Q: What does GGA-PBEsol give for GeS$_2$ [Ibam, orthorhombic]?
A: The average volume per atom is 27 Å³/atom.
In experiments on GeS2 (I-42d), the volume is 22.88 Å³/atom (diffraction).

Q: What does r²SCAN give for HfMn$_2$Ni$_9$ [I4/mmm, tetragonal] (I4/mmm order with 56% unlike pairs)?
A: The near-Fermi-level density of states (DOS, window half-width ≈ 0.4 eV) is 0.596 states/eV per atom, the spin polarization near E$_F$ is -30.15 %, the largest single-site spin moment (m$_{max}$) is 3.729 μB and the relative energy E$_{rel}$ (reference: P4/mmm ordering) is 9.036 meV atom⁻¹.

Q: What does GGA-PBEsol give for K$_2$In [P6/mmm, hexagonal] (remark: without LO-TO splitting)?
A: The top zone-centre optical mode is 117 cm^-1.

Q: What does r²SCAN give for AlNbO$_4$ [P2$_1$2$_1$2, orthorhombic] (-0.5% biaxial strain in the (100) plane)?
A: The theoretical band gap is 2.7 eV.

Task: estimate the HSE result for La5LuAs6 [C2/m].
Answer: near-Fermi-level density of states (DOS, window half-width ≈ 0.4 eV) 0.060 states/eV per atom

Q: What does r2SCAN+D3(BJ) give for CO$_2$ [Pbcn, orthorhombic]?
A: The average volume per atom is 14 Å³/atom.
In experiments on CO2 (Pa-3), the volume is 14.82 Å³/atom (150 K, diffraction).

Task: estimate the GGA-PBEsol result for Li$_2$MnGeSe$_4$ [I$\bar{4}$2m, tetragonal] (spins 120° spiral).
Answer: net magnetization 0.0 μ_B/atom

Q: What does TM give for PuTl$_3$ [Pm$\bar{3}$m, cubic] (+3% biaxial strain in the (111) plane)?
A: The near-Fermi-level density of states (DOS, window half-width ≈ 0.4 eV) is 1.826 states/eV per atom and the largest single-site spin moment (m$_{max}$) is 5.511 μB.

Task: estimate the B3LYP result for C$_{17}$H$_{15}$NO$_4$ [P1, triclinic] (+1% biaxial strain in the (001) plane).
Answer: theoretical direct band gap 3.708 eV

Q: What does HSE give for HfTiO4 [Cmmm] (on the lattice of HfGeO4)?
A: The theoretical direct band gap is 4.058 eV, the shear modulus (VRH average) is 114.8 GPa, the Hill-averaged Young's modulus is 304.1 GPa, the ν (Hill average) is 0.325, the polycrystalline longitudinal sound velocity is 7.730 km/s and the transverse sound velocity v$_t$ of the polycrystalline aggregate is 3.936 km/s.

Task: estimate the rMS-RPBEl result for VCoGe [F$\bar{4}$3m, cubic].
Answer: hole effective mass (harmonic mean over directions) 1.386 m_0 and relative energy vs. the P4/nmm polymorph -362.4 meV atom⁻¹

Task: estimate the PBEsol+SOC result for A-Gd$_2$O$_3$ (+1.8% shear strain between [11-20] and [1-100]).
Answer: largest single-site spin moment (m$_{max}$) 6.736 μB and largest orbital moment magnitude on any atom 0.016 μB

Task: estimate the PET-MAD-S 1.6+D3(BJ) (machine-learned potential) result for LiHgPS4 [I-4].
Answer: stiffness matrix element C44 17.38 GPa, ν (Hill average) 0.338, polycrystalline longitudinal sound velocity 3.395 km/s, transverse sound velocity v$_t$ of the polycrystalline aggregate 1.680 km/s and Debye temperature from elastic constants 197.5 K

Task: estimate the r²SCAN result for FeB-type ZrGe (-2.25% biaxial strain in the (001) plane, other dimensions held).
Answer: near-Fermi-level density of states (DOS, window half-width ≈ 0.2 eV) 0.201 states/eV per atom, E(ε) − E(0) 20.07 meV atom⁻¹ and avg. in-plane stress (+ = tension) -7.928 GPa

Q: What does MACE-MPA-0 (machine-learned potential) give for IrCu$_6$ [R$\bar{3}$m, rhombohedral] (remark: without LO-TO splitting)?
A: The top zone-centre optical mode is 223 cm^-1.

Q: What does PET-MAD-S 1.6+D3(BJ) (machine-learned potential) give for C$_{10}$H$_8$N$_2$ [P2$_1$/c, monoclinic] (at 1.5 GPa)?
A: The average volume per atom is 9 Å³/atom.
In experiments on C10H8N2 (P21/c) at ambient pressure, the volume is 10.67 Å³/atom (100 K, diffraction).